Computed values

SrC₆ [R-3m, no. 166] by LDA (remark: without LO-TO splitting) -> highest Γ-point phonon frequency 1502 1/cm; vs observed: SrC6 (P63/mmc): highest zone-centre phonon 1501 cm⁻¹ (polycrystal, Raman)
ordered Mg₀.₄Zn₀.₆S₀.₂Te₀.₈ [R3m, no. 160] by PBEsol (remark: without LO-TO splitting) -> highest Γ-point phonon frequency 313 1/cm